hcp Re [P63/mmc] by GGA-PBEsol → cell volume per atom 14.6 Å3/atom; vs measured: volume 14.71 Å³/atom (diffraction)
magnesite (magnesium carbonate) [No. 167] by PBE+D3 → hole conductivity effective mass (directional harmonic mean) 3.293 m_0
AlAsNV [No. 156] by HSE → largest single-site spin moment (m_max) 1.690 μB
niobium metal by r²SCAN → bulk resistivity at room temperature 19.2 μΩ·cm; vs measured: resistivity 15.2 μΩ cm (polycrystal, 273 K, handbook value)
cubic rhenium trioxide, (001) plane strained biaxially by +2.4%, remaining dimensions unchanged by GGA-PBE (remark: doubtful) → average DOS within approximately ±0.2 eV of the Fermi level 0.232 states/eV per atom
B2InN3 [No. 156] by GGA-PBEsol → bulk modulus 230 GPa
calcite calcium carbonate, +1.6% isotropic strain within the (0001) plane by PET-OMAD-S (machine-learned potential) → cell volume per atom 12.3 Å3/atom; vs measured: unstrained CaCO3 (R-3c): volume 12.29 Å³/atom (298 K, diffraction)
HfSeTe [R3m] by PBE+D3(BJ) → computed energy gap 0.00 eV